DFT results

Crystal, Symmetry, Theory, θD^el [K], measured
monoclinic SrMg2Sb2, "C2/m, No. 12", DFT-PBEsol, 268.3, -
chalcopyrite CuGaTe2, I-42d, DFT-PBEsol, 233.4, Debye temperature = 183 K (chalcopyrite)
tetragonal IrCuAl2, "P4/mmm, No. 123", DFT (LDA), 414.4, -
L11 PtCu, "R-3m, No. 166", DFT-PBEsol, 332.6, "Debye temperature = 314 K (from the low-temperature heat capacity, on a sample with 50.44 at.% Pt)"